First-principles data

Task: estimate the GGA-PBEsol result for hexagonal Ti2Mg [P63/mmc, No. 194].
Answer: magnetization M 0.25 μB per atom

Q: What does GGA-PBEsol give for B2 WMo [Pm-3m]?
A: The density of states within about 0.2 eV of the Fermi energy is 0.517 states/eV per atom, the Fermi velocity averaged over the Fermi surface is 6.415 10⁵ m/s, the shear modulus (VRH average) is 142.8 GPa, the Young's modulus E in the Hill approximation is 370.3 GPa, the elastic stiffness constant C11 is 525.8 GPa and the elastic stiffness constant C12 is 192.6 GPa.

As measured, LuVO4 (I41/amd) has a bulk modulus of 147 GPa (powder, high-pressure X-ray diffraction in methanol-ethanol).
Q: What does PET-OMAD-S (machine-learned potential) give for zircon LuVO4?
A: The bulk modulus K is 111 GPa.

Q: What does GGA-PBEsol give for NbIr3 [Pm-3m]?
A: The formation energy from the elements is -0.63 eV atom⁻¹.